{"compound": "tetragonal NbAs", "space_group": "I4₁md", "method": "MACE-MPA-0 (machine-learned potential)", "elastic modulus C44 [GPa]": 93.51, "Poisson's ratio from the Hill-averaged bulk and shear moduli": 0.270, "longitudinal wave speed cL in a polycrystal [km s⁻¹]": 6.179, "isotropic aggregate VS [km s⁻¹]": 3.470, "θD^el [K]": 443.2, "observed": "Debye temperature = 450 K (Weyl semimetal phase, single crystal, calorimetric, thermal relaxation calorimetry)"}
{"compound": "monoclinic Ti₄SSe₄Te₃", "space_group": "Pm", "method": "rVV10", "average volume per atom [Å³ per atom]": 24.2}
{"compound": "orthorhombic AlGa₅P₆", "space_group": "C222", "system": "ε_biax = +1.2% in the (001) plane", "method": "PBEsol", "hole effective mass (harmonic mean over directions) [m_e]": 0.234, "E_strained − E_unstrained [meV per atom]": 2.446, "average in-plane normal stress (+ tensile, − compressive) [GPa]": 1.594}
{"compound": "tetragonal MoWNb", "space_group": "I4mm", "method": "PBEsol", "mass per unit volume [g/cc]": 12.81, "average nearest-neighbor distance ⟨dNN⟩ [Å]": 2.735, "unit-cell parameter a [Å]": 3.175, "lattice parameter c [Å]": 9.585, "average nearest-neighbor distance at the 14-coordinate Nb site [Å]": 2.945}
{"compound": "hexagonal ZnTe", "space_group": "P6₃mc", "method": "PBEsol", "remark": "doubtful", "static dielectric constant": 11.2, "observed": "ZnTe (zincblende, F-43m): static permittivity = 10.4"}
{"compound": "zincblende ZnS", "space_group": "F-43m", "system": "uniaxially strained by -2% along [111]", "method": "PET-MAD-S 1.6 (machine-learned potential)", "softest optical mode frequency at q = 0 (negative if unstable) [1/cm]": 279.4}
{"compound": "tetragonal WMgSr₂O₆", "space_group": "P4/mbm", "method": "PET-MAD-S 1.6+D3(BJ) (machine-learned potential)", "max. Γ phonon freq. (computed cell) [1/cm]": 865.1, "energy relative to the I4/m ordering [meV per atom]": 205.7}
{"compound": "monoclinic CrNaO₂", "space_group": "C2/m", "system": "[001] axis strained by +3%, remaining dimensions unchanged", "method": "PBE", "largest single-site spin moment (m_max) [Bohr magnetons]": 2.998}